DFT results

DFT (PBE) predicts that the V(Ta)× defect in M'-YTaO4 [P2/c] (supercell of 24 atoms) has a calculated largest spacing between adjacent energy levels near the Fermi level of 2.991 eV and a calculated electronic gap between occupied and empty levels of 0.036 eV. Measurements on undoped YTaO4 (P2/c) find a band gap of 5.1 eV (powder, absorption edge and luminescence excitation).

hybrid DFT (HSE06) gives a neutral Si vacancy (3-fold site) in Ba3Si4 [P42/mnm] (28-atom cell) a calculated largest spacing between adjacent energy levels near the Fermi level of 0.219 eV and a calculated electronic gap between occupied and empty levels of 0.219 eV.

B3LYP predicts that As substituting for Se in Zn2SSe [P3m1] (under +3% of biaxial strain in the (0001) plane, 11.1% As) (remark: doubtful: the step to a band edge, which was taken from another method's bands, may not hold here) has a calculated largest spacing between adjacent energy levels near the Fermi level of 1.667 eV and a calculated electronic gap between occupied and empty levels of 0.777 eV.

PBE0@PBE predicts that W3MoSe8 [Pmm2] has a calculated largest spacing between adjacent energy levels near the Fermi level of 1.939 eV and a calculated electronic gap between occupied and empty levels of 1.939 eV.

DFT (PBE) gives the In(Hf) defect in HfSnO4 [Cmmm] (in-plane biaxial strain of -0.8%, (010)-oriented ({110} in the tetragonal setting), 1 of 4 sites doped) a calculated largest spacing between adjacent energy levels near the Fermi level of 2.764 eV and a calculated electronic gap between occupied and empty levels of 0.000 eV.

HSE06@PBE gives the Se(S) defect in S [P3121] (1 out of 27) a calculated largest spacing between adjacent energy levels near the Fermi level of 3.481 eV and a calculated electronic gap between occupied and empty levels of 3.481 eV. When undoped S (Fddd) is measured, the band gap is 2.65 eV (direct).

vdW-DF2 gives Mg5ZnO6 [C2/m] a calculated largest spacing between adjacent energy levels near the Fermi level of 4.091 eV and a calculated electronic gap between occupied and empty levels of 4.091 eV.

PBE0 gives a neutral Li interstitial in rutile TiO2 [P42/mnm] (24-atom cell) (remark: doubtful: the k-mesh, or the interpolation on it, may be too coarse) a calculated largest spacing between adjacent energy levels near the Fermi level of 3.461 eV, a net μ_spin per cell of 0.250 μ_B and a largest single-site spin moment (m_max) of 0.037 μ_B. In experiments on undoped TiO2 (rutile, P42/mnm), the band gap is 3.0 eV.